Calculated properties

Within PET-MAD-S 1.6 (machine-learned potential), ZrCuSi2 (space group P4/nmm) (-3% biaxial strain in the (001) plane, other dimensions held) is found to have a lowest Γ-point phonon frequency excluding acoustic modes (imaginary reported as negative) of 154.8 cm⁻¹.
CaPd2P2 (space group I4/mmm) was studied in r²SCAN, where its ΔEf equals -0.93 eV atom⁻¹.
Sb2Mn2O7 (space group Fd-3m) was studied in SevenNet-l3i5 (machine-learned potential) (remark: not the ground state), where its elastic stiffness constant C11 equals 306.9 GPa, its elastic stiffness constant C12 equals 152.3 GPa and its elastic stiffness constant C44 equals -1332 GPa.
Within PW91, monoclinic BaPdZnAs2 (space group C2/m) (biaxially strained by +0.8% in the (001) plane) is found to have a theoretical band-gap energy of 0.00 eV.
Within r²SCAN, monoclinic YSc2AlN4 (space group Cm) (biaxially strained by -0.75% in the (100) plane) is found to have a hole effective mass (harmonic mean over directions) of 0.566 m0, a ΔE vs. the undeformed cell of 1.953 meV/atom and an average of the two in-plane principal stresses (tension taken as positive) of -3.343 GPa.
monoclinic Cd2Zn4S3Te3 (space group Cm) (under biaxial strain of +3% in the (001) plane, other dimensions fixed) was studied in r²SCAN (remark: doubtful), where its hole effective mass (harmonic mean over directions) equals 0.285 m0.
orthorhombic GeSi3O8 (space group Pmmm) (biaxially strained by +0.8% in the (001) plane) was studied in GGA-PBEsol, where its unit-cell edge length a equals 2.756 Å, its lattice parameter b equals 6.052 Å, its unit-cell edge length c equals 6.019 Å, its theoretical density equals 4.713 g/cc, its mean NN distance equals 1.798 Å and its minimum first-shell distance around O equals 1.776 Å.
Within GGA-PBE, rhombohedral La2AlGaO6 (space group R-3) (15 GPa) is found to have an average volume per atom of 10.8 Å³/atom.
Within GGA-PBEsol, rock-salt ZrN (space group Fm-3m) (+0.75% uniaxial strain along [001]) is found to have a theoretical band-gap energy of 0.00 eV. As measured, unstrained ZrN (NaCl type, Fm-3m) has a band gap of 0 eV (a metal, no gap).
NaZn2Ge2 (space group I4/mmm) (-2% uniaxial strain along [001]) was studied in MACE-MPA-0 (machine-learned potential), where its average volume per atom equals 19.8 Å³/atom.
orthorhombic MnFePtNi (space group Pmmm) (under uniaxial strain of +1.5% in the [001] direction) was studied in GGA-PBEsol, where its distance from platinum to the furthest atom in its first coordination sphere equals 2.608 Å and its strain averaged over the two transverse directions equals -0.545 %.
Within MACE-MPA-0 (machine-learned potential), KRbSeBr6 (space group P42/mmc) is found to have an average volume per atom of 35.2 Å³/atom.
InAl3O6 (space group R3) (+2.4% biaxial strain in the (0001) plane, other dimensions held) was studied in MACE-MPA-0 (machine-learned potential), where its ΔE vs. the undeformed cell equals 17.74 meV/atom and its average of the two in-plane principal stresses (tension taken as positive) equals 11.46 GPa.
3R-CuRhO2 (biaxially strained by +2.4% in the (0001) plane) was studied in GGA-PBE, where its lowest Γ-point phonon frequency excluding acoustic modes (imaginary reported as negative) equals 133.2 cm⁻¹.
Within RPBE, hexagonal NaSnP (space group P63mc) is found to have a bulk elastic modulus of 24 GPa.
Within LDA, CoN (space group F-43m) (-3.6% uniaxial strain along [111]) is found to have an average volume per atom of 9.0 Å³/atom.
tetragonal Fe2Pt3Co3 (space group P4mm) (biaxially strained by +2.4% in the (001) plane) was studied in LDA, where its theoretical band-gap energy equals 0.00 eV.
Within GGA-PBE, trigonal Au2CuInSn (space group P3m1) is found to have an average volume per atom of 20.7 Å³/atom.
Within LDA, orthorhombic SnGeS2 (space group Cmc21) (remark: without LO-TO splitting) is found to have a highest-frequency Γ mode without LO–TO splitting of 301 cm⁻¹.
orthorhombic Mg3FeF8 (space group Cmmm) was studied in GGA-PBEsol, where its bulk elastic modulus equals 103 GPa.
Within r²SCAN, a sheet of PdTaNbSe6 is found to have an average DOS within approximately ±0.2 eV of the Fermi level of 0.152 states/eV per atom.
monoclinic Y2Sc3AlN6 (space group C2/m) was studied in GGA-PBE (remark: doubtful: the gap is so narrow that the bands may be inverted), where its hole effective mass (harmonic mean over directions) equals 0.395 m0.
tetragonal IrAl2 (space group P4/mmm) was studied in MACE-MPA-0 (machine-learned potential), where its average volume per atom equals 17.0 Å³/atom.
ZnInAlO4 (space group Imma) (-3% uniaxial strain along [010]) was studied in PET-OMat-S (machine-learned potential), where its ΔE vs. the undeformed cell equals 6.354 meV/atom and its σ_uniaxial (tensile > 0) equals -5.951 GPa.
Within LDA, CdCl2-type cadmium(II) bromide is found to have an average electronic part of the relative permittivity of 4.354, a directionally averaged long-wavelength refractive index of 2.087 and a birefringence (ne − no) of -0.185. Measurements on CdBr2 (R-3m) find a refractive index of 1.866 (at 589 nm, least principal value).
Within SevenNet-l3i5 (machine-learned potential), orthorhombic strontium tin oxide (space group Pnma) is found to have an average volume per atom of 13.8 Å³/atom. When it is measured, the volume is 13.13 Å³/atom (diffraction).
monoclinic LiGaAs2O7 (space group C2) was studied in PBE0@PBE, where its theoretical band-gap energy equals 5.13 eV.
zinc blende carborundum was studied in PBE+D3(BJ), where its hole effective mass (harmonic mean over directions) equals 0.496 m0. Experimentally, it has a hole mass of 0.45 m_e (3C).
Within LDA, hexagonal InSe (indium(II) selenide) (space group P63/mmc) (from an initial WZ structure) (remark: doubtful: it includes the strain energy of another functional's geometry) is found to have an energy relative to the P63/mmc phase of 150.2 meV/atom.
tetragonal LaMgBiSb (space group P4/nmm) was studied in GGA-PBEsol, where its average DOS within approximately ±0.2 eV of the Fermi level equals 0.516 states/eV per atom.
ilmenite-type ZnGeO3 (space group R-3) was studied in SevenNet-0 (machine-learned potential), where its ΔEf equals -1.59 eV atom⁻¹.
monoclinic HfZrN2 (space group C2/m) was studied in PET-OMat-S (machine-learned potential), where its bulk elastic modulus equals 236 GPa.